Q: What does MACE-MPA-0 (machine-learned potential) give for Pd6Ge2Si (P-6) (remark: without LO-TO splitting)?
A: The ω_max(Γ) is 301 cm^-1.

Q: What does PET-OMat-S (machine-learned potential) give for TiSiC2 (R3m) (uniaxially strained by -2% along [0001]) (remark: without LO-TO splitting)?
A: The ω_max(Γ) is 750 cm^-1.

Task: estimate the PBE result for TiZrO4 (Cmmm) (remark: without LO-TO splitting).
Answer: ω_max(Γ) 761 cm^-1
Measurements on TiZrO4 (zirconium titanate, Zr/Ti disordered, Pbcn) find a highest zone-centre phonon of 790 cm⁻¹ (powder, Raman spectroscopy).

Task: estimate the LDA result for CsCl-type AlRu (uniaxially strained by -4.5% along [001], zero transverse strain) (remark: without LO-TO splitting).
Answer: ω_max(Γ) 358 cm^-1

Task: estimate the PET-OMat-S (machine-learned potential) result for SnGaYMgN4 (Pm) (remark: without LO-TO splitting).
Answer: ω_max(Γ) 619 cm^-1

Q: What does r²SCAN give for InAg (C2/m) (remark: without LO-TO splitting)?
A: The ω_max(Γ) is 156 cm^-1.

Task: estimate the PBEsol+D3(BJ)-ATM result for GeSiC2 (P-6m2) (uniaxially strained by +0.5% along [0001]) (remark: without LO-TO splitting).
Answer: ω_max(Γ) 937 cm^-1

Task: estimate the PBEsol result for GaIn3N3As (P3m1) ([0001], [11-20] shear strain component = +4.5%) (remark: without LO-TO splitting).
Answer: ω_max(Γ) 538 cm^-1

Task: estimate the PET-OMAD-S (machine-learned potential) result for Nb3Zr3C4 (P3m1) (remark: without LO-TO splitting).
Answer: ω_max(Γ) 623 cm^-1

Q: What does WC give for CoAgAl2 (P4/mmm) (remark: without LO-TO splitting)?
A: The ω_max(Γ) is 358 cm^-1.

Q: What does PBE give for Al2NP (P3m1) (remark: without LO-TO splitting)?
A: The ω_max(Γ) is 632 cm^-1.

Task: estimate the PBE+D4 result for w-BN (remark: without LO-TO splitting).
Answer: ω_max(Γ) 1121 cm^-1
Experiment gives BN (hexagonal, AA' stacking, P63/mmc) a highest zone-centre phonon of 1367 cm⁻¹ (infrared spectroscopy).

Q: What does MACE-MPA-0 (machine-learned potential) give for Hf2SrCaO6 (P4/mmm) (remark: without LO-TO splitting)?
A: The ω_max(Γ) is 825 cm^-1.

Q: What does PBEsol give for AlLaBaO4 (I4mm) (remark: without LO-TO splitting)?
A: The ω_max(Γ) is 597 cm^-1.

Q: What does MACE-MPA-0+D3(BJ) (machine-learned potential) give for Al4SbAs3 (P-43m) (-0.75% biaxial strain in the (001) plane) (remark: without LO-TO splitting)?
A: The ω_max(Γ) is 340 cm^-1.

Task: estimate the MACE-MPA-0 (machine-learned potential) result for HfGeO4 (Pmn21) (remark: without LO-TO splitting).
Answer: ω_max(Γ) 760 cm^-1